Computed values

| formula | symmetry | method | volume per atom [A^3/atom] | expt. |
|---|---|---|---|---|
| AlCdAgTe₃ | #8 | r2SCAN+rVV10 | 31.7 | - |
| cuprous tetrafluoroborate | #82 | DFT (r2SCAN) | 12.4 | - |
| Pb15RhS32 | C2 | hybrid DFT (HSE06) | 23.9 | - |
| Au₇Hf₂Y | #59 | DFT (r2SCAN) | 19.2 | - |
| HfMgSe₃ | #70 | r2SCAN+rVV10 | 23.7 | - |
| Fe₂HfSi₂ | #139 | DFT (r2SCAN) | 14.0 | - |
| AlRbTe₂ | #122 | HSE06+D3 | 34.6 | - |
| Ruddlesden–Popper Sn₂Ba₃O₇ | - | r2SCAN+rVV10 | 15.3 | - |
| Ga₂BeSm₂O₇ | #113 | DFT (r2SCAN) | 12.4 | - |
| Au₂TbCa₂As₂ | #166 | DFT (r2SCAN) | 25.8 | - |
| PtNi₂ | #38 | DFT (r2SCAN) | 12.3 | - |
| Al₈Cu₃Co₅ | #221 | DFT (r2SCAN) | 12.0 | - |
| Mo₃V₂Li₂S₁₀ | #63 | DFT (r2SCAN) | 17.3 | - |
| Sc5Al3 | P63/mcm | DFT (r2SCAN) | 22.0 | - |
| dicopper selenide | #2 | DFT (r2SCAN) | 16.8 | Cu2Se (F-43m): volume = 16.60 Å³/atom (diffraction) |
| Au₂Ir₂RhZr | #12 | DFT (r2SCAN) | 16.1 | - |